Simulation summary

Compound & Symmetry & Case & Functional & Remark & Result & measured \\
\hline
Pb2CGe & R3m, rhombohedral & - & PBE+D3 & - & density of electronic states g(E) within roughly 0.2 eV on either side of the Fermi level 0.404 states/eV per atom; ⟨vF⟩ 8.755 10⁵ m/s & - \\
ordered CoNiAs1.5P0.5 & Pmm2, orthorhombic & pressure: 10 GPa & PBEsol & - & density of electronic states g(E) within roughly 0.2 eV on either side of the Fermi level 0.570 states/eV per atom & - \\
MnFe2 & P-3m1 & +1.5% biaxial strain in the (0001) plane, other dimensions held & PBE & - & density of electronic states g(E) within roughly 0.2 eV on either side of the Fermi level 1.233 states/eV per atom; ⟨vF⟩ 2.725 10⁵ m/s; spin polarisation of the electronic states near the Fermi level 53.11 %; largest single-site spin moment (m_max) 2.139 μ_B; direction-averaged in-plane stress σip (positive for tension) 7.297 GPa & - \\
Fe2Co intermetallic & Fmmm, orthorhombic & under biaxial strain of -0.75% in the (010) plane & PBEsol & - & density of electronic states g(E) within roughly 0.2 eV on either side of the Fermi level 0.811 states/eV per atom; ⟨vF⟩ 3.501 10⁵ m/s; spin polarisation of the electronic states near the Fermi level -27.51 %; largest single-site spin moment (m_max) 2.422 μ_B; ΔE vs. the undeformed cell 1.839 meV atom⁻¹; direction-averaged in-plane stress σip (positive for tension) -3.331 GPa & - \\
TaNbCSi & R3m, rhombohedral & - & rSCAN & - & density of electronic states g(E) within roughly 0.2 eV on either side of the Fermi level 0.649 states/eV per atom; ⟨vF⟩ 5.175 10⁵ m/s & - \\
Li7Mg intermetallic & P-6m2, hexagonal & (0001) plane strained biaxially by +2.4%, remaining dimensions unchanged & r²SCAN & - & density of electronic states g(E) within roughly 0.2 eV on either side of the Fermi level 0.466 states/eV per atom & - \\
hafnium zirconium titanium nitride (HfZrTiN3) & P3m1, trigonal & - & PBEsol & - & density of electronic states g(E) within roughly 0.2 eV on either side of the Fermi level 0.338 states/eV per atom & - \\
TaVCN & Pmm2, orthorhombic & uniaxial strain ε = +0.75% along [100] & PBE+rVV10L & - & density of electronic states g(E) within roughly 0.2 eV on either side of the Fermi level 0.674 states/eV per atom & - \\
Mn2GaB2 & Cmmm & - & PBE & - & density of electronic states g(E) within roughly 0.2 eV on either side of the Fermi level 0.595 states/eV per atom; spin polarisation of the electronic states near the Fermi level 29.27 %; largest single-site spin moment (m_max) 0.354 μ_B & - \\
MoPt intermetallic & P-6m2, hexagonal & - & PBEsol & - & density of electronic states g(E) within roughly 0.2 eV on either side of the Fermi level 0.751 states/eV per atom; ⟨vF⟩ 5.702 10⁵ m/s & - \\
NbWSi4 & C2/m & - & LDA & - & density of electronic states g(E) within roughly 0.2 eV on either side of the Fermi level 0.255 states/eV per atom & - \\
AlCu intermetallic & P-6m2, hexagonal & lattice parameters set to TiCu values & PBE & - & density of electronic states g(E) within roughly 0.2 eV on either side of the Fermi level 0.259 states/eV per atom; ⟨vF⟩ 9.684 10⁵ m/s & - \\
cubic perovskite BaMoO3 & Pm-3m & +1% biaxial strain in the (110) plane & PBE+SOC & - & density of electronic states g(E) within roughly 0.2 eV on either side of the Fermi level 0.382 states/eV per atom & - \\
FeCoPdNi & Pmmm & +3% uniaxial strain along [010] & PBE & - & density of electronic states g(E) within roughly 0.2 eV on either side of the Fermi level 0.743 states/eV per atom; spin polarisation of the electronic states near the Fermi level -60.38 %; largest single-site spin moment (m_max) 2.927 μ_B; ΔE vs. the undeformed cell 4.290 meV atom⁻¹; tension-positive uniaxial stress 3.947 GPa & - \\
fcc cobalt & - & - & r2SCAN+rVV10 & - & density of electronic states g(E) within roughly 0.2 eV on either side of the Fermi level 0.644 states/eV per atom; ⟨vF⟩ 5.473 10⁵ m/s; spin polarisation of the electronic states near the Fermi level -60.51 %; polycrystalline shear modulus in the Voigt-Reuss-Hill approximation 115.1 GPa; Young's modulus (Voigt–Reuss–Hill average) 294.7 GPa; elastic constant C11 303.9 GPa & Young's modulus 199.7 GPa (β (fcc), 298 K), C11 225 GPa (298 K); Co (P63/mmc): shear modulus 76.3 GPa \\
VWN2Se2 & P4mm & on the lattice of SnWN2Se2 & PBEsol & - & density of electronic states g(E) within roughly 0.2 eV on either side of the Fermi level 0.440 states/eV per atom & - \\
ordered Hf0.4Zr0.6N & R-3m, rhombohedral & under biaxial strain of +3% in the (0001) plane & PBE & - & density of electronic states g(E) within roughly 0.2 eV on either side of the Fermi level 0.331 states/eV per atom; ΔE vs. the undeformed cell 28.01 meV atom⁻¹; direction-averaged in-plane stress σip (positive for tension) 12.59 GPa & - \\
Sn2GeC & P-4m2, tetragonal & under biaxial strain of +1% in the (001) plane & PBE & doubtful & density of electronic states g(E) within roughly 0.2 eV on either side of the Fermi level 0.176 states/eV per atom & - \\
CV2 & P-3m1 & - & r²SCAN & - & density of electronic states g(E) within roughly 0.2 eV on either side of the Fermi level 0.406 states/eV per atom; ⟨vF⟩ 2.321 10⁵ m/s & - \\
NiSc intermetallic & Pm-3m, cubic & under biaxial strain of -3% in the (001) plane & PBEsol & doubtful: the k-mesh, or the interpolation on it, may be too coarse & density of electronic states g(E) within roughly 0.2 eV on either side of the Fermi level 0.643 states/eV per atom & - \\
L11 PdPt & R-3m & - & LDA & - & density of electronic states g(E) within roughly 0.2 eV on either side of the Fermi level 1.833 states/eV per atom; ⟨vF⟩ 3.527 10⁵ m/s & - \\
B2 iron rhodium & Pm-3m, cubic & under biaxial strain of -4.5% in the (001) plane & PBE & - & density of electronic states g(E) within roughly 0.2 eV on either side of the Fermi level 1.086 states/eV per atom; ⟨vF⟩ 3.263 10⁵ m/s; spin polarisation of the electronic states near the Fermi level -48.52 %; largest single-site spin moment (m_max) 3.073 μ_B & unstrained FeRh (CsCl type, Pm-3m): ordered moment 3.2 μB (for Fe, ferromagnetic phase, above transition, neutron diffraction) \\
Li2IrGa intermetallic & F-43m, cubic & - & r²SCAN & - & density of electronic states g(E) within roughly 0.2 eV on either side of the Fermi level 0.276 states/eV per atom; ⟨vF⟩ 8.707 10⁵ m/s & - \\
GeSiC & Imm2, orthorhombic & under biaxial strain of +2% in the (001) plane & r²SCAN & - & density of electronic states g(E) within roughly 0.2 eV on either side of the Fermi level 0.025 states/eV per atom & - \\
AuAl intermetallic & Cmmm, orthorhombic & - & LDA & - & density of electronic states g(E) within roughly 0.2 eV on either side of the Fermi level 0.209 states/eV per atom; ⟨vF⟩ 12.83 10⁵ m/s & - \\
PtPdTe2Se2 & Pm, monoclinic & - & LAK & - & density of electronic states g(E) within roughly 0.2 eV on either side of the Fermi level 0.367 states/eV per atom & - \\
Pb2Si3C3Sn2 & R3m, rhombohedral & lattice parameters set to Ge2Si3C3Sn2 values & r²SCAN & - & density of electronic states g(E) within roughly 0.2 eV on either side of the Fermi level 0.295 states/eV per atom & - \\
ordered Zr0.25Ti0.75Si & Pm, monoclinic & - & LAK & - & density of electronic states g(E) within roughly 0.2 eV on either side of the Fermi level 0.276 states/eV per atom & - \\
iridium molybdenum nickel silicide (IrMoNi2Si4) & Pm, monoclinic & lattice parameters set to IrCoNi2Si4 values & r²SCAN & - & density of electronic states g(E) within roughly 0.2 eV on either side of the Fermi level 0.434 states/eV per atom & - \\
corundum-type titanium(III) oxide & R-3c, rhombohedral & under biaxial strain of -0.5% in the (10-10) plane & GFN1-xTB (tight binding) & - & density of electronic states g(E) within roughly 0.2 eV on either side of the Fermi level 1.774 states/eV per atom; ΔE vs. the undeformed cell 0.118 meV atom⁻¹; direction-averaged in-plane stress σip (positive for tension) -1.074 GPa & - \\
SbTaP2I2 & P-6m2, hexagonal & lattice parameters set to SbTaAs2I2 values & PBE+D3(BJ) & - & density of electronic states g(E) within roughly 0.2 eV on either side of the Fermi level 0.513 states/eV per atom & - \\
Co3NiTi2 & Amm2 & on the lattice of Co3NiIn2 & PBEsol & - & density of electronic states g(E) within roughly 0.2 eV on either side of the Fermi level 1.250 states/eV per atom; spin polarisation of the electronic states near the Fermi level -47.05 %; largest single-site spin moment (m_max) 0.969 μ_B & - \\